First-principles data

formula	space group	case	theory	remark	result	lab value
EuTe	Fm3̄m, #225	+2% uniaxial strain along [111]	GGA-PBEsol	-	average vF 1.543 10⁵ m/s; largest local magnetic moment (spin contribution) 6.601 μ_B; elastic strain energy 1.532 meV per atom; σ (uniaxial, tension positive) 0.853 GPa	unstrained EuTe (NaCl type, Fm-3m): ordered moment 6.94 μB (for Eu, extrapolated to 0 K)
HfCo₅NiGe₆	Cmm2, #35	+2.25% uniaxial strain along [100]	GGA-PBEsol	-	mean atomic volume 12.9 A^3/atom	-
ordered Hf₀.₂₅Zr₀.₇₅O₂	Pmm2, #25	+0.8% biaxial strain in the (100) plane	GGA-PBE	doubtful	harmonic average of the effective mass of holes over crystal directions 1.251 mₑ	-
GeAs2S2Te2	I-4m2	-	r²SCAN	-	mean atomic volume 24.6 A^3/atom	-
TiNbCSn	P3m1	at 0.5 GPa	GGA-PBE	-	average vF 2.620 10⁵ m/s	-
ordered Mg₀.₅Zn₀.₅O	Pmn2₁, #31	+0.8% biaxial strain in the (001) plane	GGA-PBE	-	longest center-to-vertex distance in the Mg coordination polyhedron 1.999 Å; (001) out-of-plane strain -0.805 %	-
ordered Sn₀.₇₅Ge₀.₂₅Se	Pm, #6	+1% biaxial strain in the (001) plane	GW (G₀W₀@PBE)	-	computed Eg^dir 1.280 eV	-
CaCdZnS₃	P3m1, #156	+2% biaxial strain in the (0001) plane	HSE	-	computed Eg^dir 2.385 eV	-
MgAl₂ZrO₆	R32, #155	at 4.5 GPa	PET-OMat-S (machine-learned potential)	-	mean atomic volume 9.5 A^3/atom	-
Co3NiAl4	R3	-0.5% uniaxial strain along [11-20]	GGA-PBE	-	a-axis lattice constant 6.515 Å; cell parameter along the c axis 7.967 Å; theoretical density 5.862 g cm⁻³; average nearest-neighbor distance ⟨dNN⟩ 2.393 Å; distance from cobalt to the closest atom in its first coordination shell 2.381 Å; longest center-to-vertex distance in the Co coordination polyhedron 2.896 Å	-
FePSe₃	R3̄, #148	-	PBE+D3(BJ)	doubtful	mean atomic volume 18.7 A^3/atom	FePSe3 (R3): volume 22.43 Å³/atom (diffraction)
Mn₃PtNi₈	P4/mmm, #123	-	GGA-PBE	-	formation energy per atom -0.15 eV/atom	-
ordered Hf₀.₂₅Zr₀.₂₅Ti₀.₅N	Cmmm, #65	+3% biaxial strain in the (001) plane	PW91	-	mean density of states in a window of roughly ±0.2 eV centred on EF 0.477 states/eV per atom; elastic strain energy 30.15 meV per atom; mean biaxial stress (tension positive) 14.28 GPa	-
PtNiGe₂	Pmc2₁, #26	+1.2% uniaxial strain along [010]	GGA-PBEsol	-	mean atomic volume 14.7 A^3/atom	-
MgTiO3	P4mm	at 10 GPa	r²SCAN	-	a-axis lattice constant 3.660 Å; cell parameter along the c axis 4.156 Å; theoretical density 3.585 g cm⁻³; average nearest-neighbor distance ⟨dNN⟩ 1.865 Å; distance from magnesium to the closest atom in its first coordination shell 2.050 Å; longest center-to-vertex distance in the Mg coordination polyhedron 2.050 Å	MgTiO3 (R-3) at ambient pressure: density 3.85 g/cm³
Ca₂PbSnO₆	P4/mmm, #123	-	GGA-PBEsol	-	computed band gap Eg 0.00 eV	-